Computed values

* tetragonal Mg3V7C8 (I4/m): r2SCAN K0 186 GPa
* tetragonal Sc2WO6 (P4_2/mnm): r2SCAN+U magnetization M 0.00 μ_B/atom
* cubic ScReIr6 (Fm-3m), Cu at infinite dilution: r2SCAN Cu solution enthalpy -0.06 eV, solution energy of Cu at the solubility limit -0.06 eV, lattice volume change per dissolved copper atom -1.1 Å^3, heat of solution at saturation minus that from the element 0.00 eV
* tetragonal SrNdAlGeO6 (P4/n): r2SCAN E_form -3.03 eV atom⁻¹
* monoclinic Cu2BeSiSeS3 (Pc), carriers: holes: HSE06 hole mass mh along the lowest-mass direction with the HSE06 hybrid functional 0.41 mₑ, largest eigenvalue of the HSE06 hole effective mass tensor 1.77 mₑ, assured hole DOS mass mdh calculated with the HSE06 hybrid functional 1.01 mₑ, valence band complexity factor Nv*K* from HSE06 1.4, assured Nv*K* for holes (HSE06) 1.4, minimum same-k energy spacing between the topmost valence band and the next near the valence band maximum in HSE06 0.11 eV
* orthorhombic Rb2LiTaO4 (C222_1), (110)-oriented surface: r2SCAN ionization energy 4.98 eV
* orthorhombic Mo19FeSi40 (C222): r2SCAN modulus of rigidity (G) 168 GPa, tensile modulus 400 GPa
* monoclinic PtHf3Ti12O32 (C2): HSE06 E_form -3.08 eV atom⁻¹
* ZrNiSiTe (P4/nmm): r2SCAN density 7.14 g/cm³, E_compound − E_competing phases 403 meV/atom, cohesive energy of the solid 4.83 eV atom⁻¹, N(EF) 0.23 per eV per atom
* Zn2SnGeN4 (Pc), (210) surface: r2SCAN+rVV10 (remark: may be polar) surface energy σ 1.92 J/m²
* zircon lutetium orthovanadate: r2SCAN volume 12.8 Å³/atom [experiment: volume = 12.80 Å³/atom (298 K, diffraction)]
* tetragonal Sr2MgSb2 (P4_2/mcm): r2SCAN+rVV10 magnetization M 0.00 μ_B/atom
* tetragonal Er5Pd2Cu2 (I4/mmm): r2SCAN volume 21.4 Å³/atom
* tetragonal GdAg4Cu4In3Ga4Se16 (P-4): r2SCAN+rVV10 (remark: the magnetic order is undecided) maximum magnetic moment on an individual atom 6.99 Bohr magnetons, μ_0M_s 0.10 T, FM stabilisation energy against the most favourable competing order -2 meV per magnetic atom
* orthorhombic La4Te3S3 (Pmc2_1): r2SCAN+rVV10 K0 62 GPa
* orthorhombic NiIrSi2 (Pmn2_1): r2SCAN+rVV10 density 9.69 g/cm³, E_compound − E_competing phases 0 meV/atom, cohesive energy of the solid 6.17 eV atom⁻¹, N(EF) 0.15 per eV per atom
* rhombohedral NiMn3Mo2N6 (R-3m): r2SCAN magnetization M 0.00 μ_B/atom
* cubic Mn2WSi (Fm-3m), compare: mixture: LDA V0 (LDA) 11.53 Å³/atom, E_f (LDA) -0.322 eV atom⁻¹
* CaRe2O8 (P-3m1): r2SCAN+rVV10 magnetization M 0.00 μ_B/atom
* Na7Fe9O18 (P-1): r2SCAN+U+rVV10 modulus of rigidity (G) 56 GPa, tensile modulus 141 GPa
* hexagonal BaInGe4N7 (P6_3mc), (10-12)-oriented surface: r2SCAN (remark: may be polar) surface energy σ 1.79 J/m²
* Pa3SbN4 (R-3m): r2SCAN E_form -1.78 eV atom⁻¹
* rhombohedral CdIn4As4Se (R3m): r2SCAN+rVV10 modulus of rigidity (G) 25 GPa, tensile modulus 67 GPa
* hexagonal NaSnN (P6_3mc), (0001)-oriented surface: r2SCAN+rVV10 (remark: may be polar) surface energy σ 0.86 J/m²